Calculated properties

orthorhombic RuRhSb2 (Pmc21, orthorhombic) | r²SCAN | formation energy -0.38 eV per atom
cubic PtGe2 (Pa-3, cubic) | GGA-PBE | formation energy -0.26 eV per atom
orthorhombic ThCoB4 (Cmmm, orthorhombic) | r²SCAN | formation energy -0.50 eV per atom
hexagonal Ti2AlO (P63/mmc, hexagonal) | r²SCAN | formation energy -1.60 eV per atom
tetragonal TlBH4 (P4/nmm, tetragonal) | r²SCAN | formation energy -0.08 eV per atom
BiThN (P4/nmm) | r2SCAN+rVV10 | formation energy -1.39 eV per atom
TlInCl2 (P21/m) | r2SCAN+rVV10 | formation energy -1.10 eV per atom
tetragonal Ba2BrF2 (P4/nmm, tetragonal) | optB86b-vdW | formation energy -3.13 eV per atom
cubic CsSiI3 (Pm-3m, cubic) | r2SCAN+rVV10 | formation energy -0.79 eV per atom
tetragonal Ta3Fe2OsSb3 (I-4m2, tetragonal) | r²SCAN | formation energy -0.22 eV per atom
monoclinic Tl4MoO5 (C2, monoclinic) | r²SCAN | formation energy -1.33 eV per atom
triclinic Hg3TeF6 (P1, triclinic) | rev-vdW-DF2 | formation energy -1.55 eV per atom
tetragonal PrPd2Ag7 (P4/mmm, tetragonal) | r²SCAN | formation energy -0.23 eV per atom
cubic ThPd4Ge12 (Im-3, cubic) | r²SCAN | formation energy -0.24 eV per atom
cubic ScNiGa3 (Pm-3m, cubic) | r²SCAN | formation energy -0.19 eV per atom
YPtI (R-3m) | r2SCAN+rVV10 | formation energy -1.25 eV per atom
orthorhombic PtO2 (Pnma, orthorhombic) | r²SCAN | formation energy -0.60 eV per atom; vs expt.: PtO2 (phase not stated): formation enthalpy = -134 kJ/mol (298 K)
TiTaH4 (I41/amd) | r²SCAN | formation energy -0.35 eV per atom
hexagonal Li3Al2 (P63/mmc, hexagonal) | r2SCAN+rVV10 | formation energy -0.03 eV per atom
LiNiO2 (P21/c) | HSE | formation energy -1.49 eV per atom; vs expt.: LiNiO2 (R-3m): formation enthalpy = -593.2 kJ/mol (powder, 298 K, high-temperature oxide melt drop solution calorimetry)
orthorhombic LuCuTe2 (Pnma, orthorhombic) | r2SCAN+rVV10 | formation energy -0.95 eV per atom
monoclinic CsOsO3N (C2/m, monoclinic) | r²SCAN | formation energy -1.07 eV per atom
orthorhombic Tl2TiO3 (Pnma, orthorhombic) | r2SCAN+rVV10 | formation energy -2.08 eV per atom
tetragonal ZnP4 (P41212, tetragonal) | r²SCAN | formation energy -0.15 eV per atom
hexagonal SrPd2Ge (P63/mmc, hexagonal) | r²SCAN | formation energy -0.69 eV per atom
monoclinic MgPH (C2, monoclinic) | r²SCAN | formation energy -0.45 eV per atom
monoclinic Na3ScCl6 (P21/c, monoclinic) | r2SCAN+rVV10 | formation energy -2.30 eV per atom
monoclinic Na2B2Se7 (C2/c, monoclinic) | r2SCAN+rVV10 | formation energy -0.50 eV per atom
tetragonal CdTlPbSb (P4/nmm, tetragonal) | r²SCAN | formation energy 0.04 eV per atom
hexagonal Na2Zn3As2Te (P63mc, hexagonal) | GGA-PBE | formation energy -0.45 eV per atom
orthorhombic LuSeBr (Pmmn, orthorhombic) | r2SCAN+D4 | formation energy -2.09 eV per atom
Li2ZnAl (F-43m) | r²SCAN | formation energy -0.24 eV per atom